Computed values

We ran SevenNet-l3i5 (machine-learned potential) on AgCu in P4/mmm and found that its E_form is 0.10 eV atom⁻¹.

When Sr2Au10AlGa in P-4m2 is calculated with LDA+SOC, the DOS near E_F (about ±0.4 eV) is 0.357 states/eV per atom.

We ran rVV10 on C16H16N2S4 in P-1 (at 4 GPa) and found that its effective mass of electrons is 1.60 m_e.

We ran BEEF-vdW on 6R-tantalum diselenide in R3m (+1% isotropic strain within the (0001) plane) and found that its DOS near E_F (about ±0.2 eV) is 0.645 states/eV per atom.

When GaBi5 in C2/c (at 6 GPa) is calculated with rev-vdW-DF2, the lattice parameter a is 9.814 Å, the b is 12.38 Å, the c is 6.321 Å, the mass density is 11.23 g/cm^3 and the mean NN distance is 3.079 Å.

We ran HSE on CdHg3Zn4Se8 in P3m1 (on the lattice of CdHg3Zn4S8) and found that its computed E_g is 0.94 eV.

In experiments on Al2TiO5 (Cmcm), the Young's modulus is 17 GPa (ceramic) and the Poisson's ratio is 0.2. When tialite (aluminum titanate) is calculated with r²SCAN, the hole effective mass m_h* harmonically averaged over directions is 1.054 m_e, the Voigt–Reuss–Hill shear modulus is 104.8 GPa, the Young's modulus (Voigt–Reuss–Hill average) is 268.1 GPa, the ν_H is 0.280 and the longitudinal sound speed in the polycrystalline material is 9.595 km s⁻¹.

We ran r²SCAN on BaCuZn₃ in Pm3̄m and found that its volume per atom is 21.8 Å^3/atom.

When LaIrCoO₆ in P312 (2 GPa) is calculated with GGA-PBEsol, the relative change in volume ΔV/V_0 is -1.304 %.

When CuGaO2 (Pna21) is measured, a = 5.46, b = 6.61, c = 5.274 Å (293 K, synchrotron powder X-ray diffraction, on the paper's own axes). When unstrained CuGaO2 (R-3m) is measured, the density is 6.034 g/cm³ (X-ray). We ran HSE on CuGaO2 in Pna21 (-0.8% biaxial strain in the (010) plane) and found that its lattice parameter a is 5.380 Å, its b is 6.649 Å, its c is 5.327 Å, its mass density is 5.761 g/cm^3, its mean NN distance is 1.891 Å and its distance from copper to the closest atom in its first coordination shell is 2.036 Å.

When Hf₂TaTiO₈ in C222 is calculated with r²SCAN, the net spin moment is 0.08 μ_B/atom.

When Na₂H₁₆SO₁₂ in P1̄ (+2.25% equibiaxial strain in (001), other strain components zero) is calculated with DFT-LDA, the effective mass of electrons is 0.53 m_e.

We ran HSE on Rb2AgBiF6 in Fm-3m and found that its volume per atom is 20.4 Å^3/atom.

When La₂Sb in I4/mmm (+3.6% equibiaxial strain in (001), other strain components zero) is calculated with GGA-PBEsol, the DOS near E_F (about ±0.2 eV) is 1.446 states/eV per atom, the total energy per atom referenced to zero strain is 28.89 meV/atom and the ⟨σ_∥⟩ (tension positive) is 3.817 GPa.

We ran HSE03 on C₄N₅Se₃ in P1̄ (+1% isotropic strain within the (001) plane) and found that its computed E_g is 0.00 eV.

When Ca₂NiO₄ in I4/mmm (↑↓↑↓ spin stacking of (110) planes) is calculated with r²SCAN, the DOS near E_F (about ±0.4 eV) is 0.741 states/eV per atom, the largest atomic spin magnetic moment is 0.000 μB and the total energy relative to the FM-initialised calculation is 17.14 meV per Ni atom.

When Pb2MgZnSe4 in Pm is calculated with WC, the computed E_g is 1.48 eV.

We ran DFT-LDA on Ti₂ZrSe₅Te in P3m1 (remark: doubtful: it includes the strain energy of another functional's geometry) and found that its E_form is -1.16 eV atom⁻¹.

When AgAuS in P1 (62% unlike-species pairs, P1 ordering) is calculated with PET-OMat-S+D3(BJ) (machine-learned potential), the Debye temperature from elastic wave velocities is 107.7 K.

When ZrAu5Ag2 in I4/mmm is calculated with GGA-PBEsol (remark: doubtful: two programs disagree under PBEsol), the n at 589 nm is 3.138, the extinction coefficient k at 589 nm is 3.464 and the n at 193 nm is 1.301.

When Mg3ZnSTeSe2 in Amm2 is calculated with HSE, the effective mass of electrons is 0.21 m_e.

We ran r2SCAN+D3(BJ)-ATM on LaCu₃O₄ in Pm3̄n and found that its volume per atom is 11.7 Å^3/atom.

We ran rev-vdW-DF2 on MoW₂Se₃Te₃ in P3m1 (1 GPa) and found that its volume per atom is 22.5 Å^3/atom.

We ran HSE on V5CdC2 in Immm and found that its E_form is -0.33 eV atom⁻¹.